PET-OMat-S (machine-learned potential) predicts that Mn3PtN in R-3m (+3% biaxial strain in the (10-10) plane, other dimensions held) has an E<sub>strain</sub> of 30.90 meV/atom and a mean biaxial stress (tension positive) of 12.30 GPa. Experimentally, AlF3 (R-3c) has a refractive index of 1.385. PBEsol gives alpha-AlF3 in R-3c a lowest Γ-point phonon frequency excluding acoustic modes (imaginary reported as negative) of 97.59 cm^-1, an average high-frequency dielectric constant of 1.980, a mean long-wavelength refractive index of 1.407 and a birefringence (n<sub>e</sub> − n<sub>o</sub>) of 0.001. PET-OMAD-S (machine-learned potential) predicts that Al2PN in P-4m2 has a bulk modulus B of 123 GPa. PBE gives InNi<sub>2</sub>Sb in Pmma (remark: without LO-TO splitting) a maximum zone-center phonon frequency (no LO-TO splitting) of 246 cm^-1. In experiments on KAsF6 (R-3), a = 7.348, c = 7.274 Å (291 K, diffraction). PBEsol gives KAsF6 in R-3 a ρ<sub>calc</sub> of 3.318 g cm⁻³, an average nearest-neighbor distance ⟨d<sub>NN</sub>⟩ of 1.902 angstrom, an a-axis lattice constant of 7.401 angstrom, a cell length c of 7.217 angstrom and an average distance from the K site to its 12 nearest neighbors of 2.914 angstrom. Experimentally, Bi (R-3m) has a volume of 35.38 Å³/atom (diffraction). r²SCAN gives simple cubic bismuth (initial structure: P21/m) an average volume per atom of 34.4 Å³ per atom. In experiments on WO3 (monoclinic, P21/c), a = 7.297, b = 7.528, c = 7.68 Å (powder, P21/n setting, XRD Rietveld refinement, on the paper's own axes). In experiments on unstrained WO3 (P21/c), the density is 7.16 g/cm³. PBE predicts that γ-tungsten trioxide (uniaxial strain ε = +1.6% along [001]) (remark: doubtful: the cells may differ in a second way, such as a distortion that only some of them made, so their differences needn't come from the stated change) has an a-axis lattice constant of 7.628 angstrom, a unit-cell edge length b of 7.574 angstrom, a ρ<sub>calc</sub> of 6.667 g cm⁻³, an average nearest-neighbor distance ⟨d<sub>NN</sub>⟩ of 1.810 angstrom, a smallest first-neighbour distance of oxygen of 1.772 angstrom and a largest O–ligand distance in the first coordination shell of 1.978 angstrom. r²SCAN predicts that SnHf<sub>2</sub>Ba<sub>3</sub>O<sub>9</sub> in P4/mmm has a computed E<sub>g</sub>^dir of 3.245 eV.